DFT results

We ran r2SCAN on Ti4AlSiC2 in P-6m2 and found that its lattice constant a is 3.054 Å and its lattice constant c is 13.23 Å.
When a lutetium substitutional on yttrium (LuY) (next to 4 P) in Y4AsP2 in P21/m (1 in 16) is calculated with r2SCAN, the lattice constant a is 3.980 Å, the lattice constant b is 13.26 Å, the lattice constant c is 6.802 Å, the mean distance from the doped site to its 4 nearest neighbours is 2.736 Å and the change in volume per atom is -0.513 %.
When a germanium substitutional on silicon (GeSi) (6-fold site) in Ni3Si4 in R-3m (1 in 16) is calculated with r2SCAN, the lattice constant a is 3.624 Å, the lattice constant c is 23.73 Å, the mean distance from the doped site to its 6 nearest neighbours is 2.445 Å and the change in volume per atom is 0.696 %.
We ran HSE06 on Ca2NiTe4O10Cl2 in P-1 and found that its lattice constant a is 5.502 Å, its lattice constant b is 7.185 Å and its lattice constant c is 8.775 Å.
We ran r2SCAN+rVV10 on ZrSnS2Te2 in P3m1 and found that its lattice constant a is 3.838 Å and its lattice constant c is 25.68 Å.
When Mg5Zn2O7 in Immm is calculated with HSE06, the lattice constant a is 2.989 Å, the lattice constant b is 4.220 Å and the lattice constant c is 20.91 Å.
We ran r2SCAN on a chromium substitutional on tantalum (CrTa) in tantalum disilicide (TaSi2) in P3112 (1 in 9) and found that its lattice constant a is 4.738 Å, its lattice constant c is 6.531 Å, its mean distance from the doped site to its 10 nearest neighbours is 2.624 Å and its change in volume per atom is -1.883 %.
We ran r2SCAN+D3(BJ) on a phosphorus substitutional on oxygen (PO) (2-fold site) in copper(II) metasilicate (CuSiO3) in Pmma (1 in 18) (remark: not the ground state) and found that its lattice constant a is 8.450 Å, its lattice constant b is 2.885 Å, its lattice constant c is 4.885 Å, its mean distance from the doped site to its 2 nearest neighbours is 2.172 Å and its change in volume per atom is 5.913 %.
We ran r2SCAN on Al4PAs3 in P-4m2 and found that its lattice constant a is 3.981 Å and its lattice constant c is 11.24 Å.
We ran PBEsol on KThCuS3 in Cmcm and found that its lattice constant a is 4.031 Å, its lattice constant b is 13.81 Å and its lattice constant c is 10.46 Å. Experimentally, KThCuS3 (Cmcm) has a = 4.076, b = 13.864, c = 10.541 Å (on the paper's own axes).
We ran r2SCAN+D3(BJ) on HfTaV2S8 in P2/m and found that its lattice constant a is 5.756 Å, its lattice constant b is 3.411 Å, its lattice constant c is 11.85 Å, its density is 5.123 g/cm³, its mean distance to the nearest neighbour is 2.415 Å and its β of the conventional cell is 90.19 °.
We ran HSE06 on an iron substitutional on silver (FeAg) in chalcopyrite silver aluminum disulfide (1 in 8) and found that its lattice constant a is 5.692 Å, its lattice constant c is 10.43 Å, its mean distance from the doped site to its 4 nearest neighbours is 2.437 Å and its change in volume per atom is -1.360 %.